First-principles data

Crystal	Symmetry	Case	Functional	Calculated lowest direct band-gap energy E_dir [eV]	measured
wurtzite beryllium telluride	P6₃mc, #186	ε_biax = -2.4% in the (0001) plane	HSE06@PBE	3.814	unstrained BeTe (zinc blende, F-43m): smallest direct gap = 4.1 eV (300 K, optical reflection)
In2GaAl2P5	R3m	-	hybrid DFT (HSE06)	2.016	-
stishovite (SiO2)	P42/mnm	at 3 GPa	GLLB-SC	8.428	SiO2 (P42/mnm) at ambient pressure: optical gap = 8.75 eV (single crystal, 290 K, optical absorption threshold)
ordered PbSe₀.₅Te₀.₅	R3̄m, #166	-	DFT (PBEsol)	0.396	PbSe0.5Te0.5 (alloy, Fm-3m): band gap = 0.3 eV (300 K, optical gap)
α-gallia	-	+2% equibiaxial strain in (0001), other strain components zero	HSE06@PBE	4.003	unstrained Ga2O3 (α (corundum), R-3c): smallest direct gap = 5.3 eV
Cs₆OBr₄	R3̄c, #167	-	DFT (LDA)	1.598	-
ordered Mg₀.₃₇₅Zn₀.₆₂₅O	P3m1, #156	-	GLLB-SC	3.222	-
Mg₂ZnO₃	Immm, #71	ε_biax = -1.6% in the (010) plane	PBE0@PBE	6.123	-
aluminium niobate	P4̄m2, #115	-	HSE03	3.432	-
wurtzite aluminium phosphide	P6₃mc, #186	-	hybrid DFT (HSE06)	3.323	AlP (zincblende, F-43m): smallest direct gap = 3.62 eV (298 K)
ordered ScGa₀.₅Al₀.₅O₃	Cm, #8	cell parameters taken from In₂GaAlO₆	vdW-DF-cx	3.333	-
fluorite cadmium(II) fluoride	Fm3̄m, #225	-	GW (G₀W₀@PBE)	6.406	smallest direct gap = 8.7 eV
Ag3SI	R3	-	GW (G₀W₀@LDA)	1.315	Ag3SI (α, Im-3m): optical gap = 1.47 eV (298 K, quenched, photoacoustic spectroscopy)
CuGaAsCl	I2₁2₁2₁, #24	ε_biax = -1.6% in the (100) plane	hybrid DFT (HSE06)	1.456	-
SiGe	P-3m1	-3% uniaxial strain along [0001]	DFT (LDA)	0.427	-
ordered Mg₀.₅Zn₀.₅O	R3m, #160	ε_biax = -0.8% in the (0001) plane	HSE06@PBE	3.479	Mg0.5Zn0.5O (alloy, P63mc): band gap = 4.5 eV (film)
w-boron nitride	-	+2.4% equibiaxial strain in (0001), other strain components zero	hybrid DFT (HSE06)	9.516	BN (hexagonal layered, P63/mmc): smallest direct gap = 6.36 eV (film, 300 K, photocurrent excitation spectroscopy)
Li₂SnWO₆	P4/m, #83	-	WC	2.493	-
yttrium orthoaluminate	R32, #155	-	WC	4.251	-
ScGaP₂	P3m1, #156	P = 6 GPa	GW (G₀W₀@PBE)	2.056	-
alpha-cesium chloride	Pm3̄m, #221	-	PBEsol+D3(BJ)	5.121	band gap = 8.2 eV
gallium tantalate	C2, #5	-	HSE06@PBE	5.468	-
2H-WSSe	P63mc	+1% biaxial strain in the (0001) plane	HSE06@PBE	2.084	WSSe (alloy, P63/mmc): optical gap = 1.77 eV (1 layer, micro-photoluminescence peak)
ordered In₀.₅Ga₀.₅P	P3m1, #156	ε_biax = +1.5% in the (0001) plane	GW (G₀W₀@PBE)	1.074	unstrained In0.5Ga0.5P (alloy, F-43m): band gap = 1.9 eV (295 K)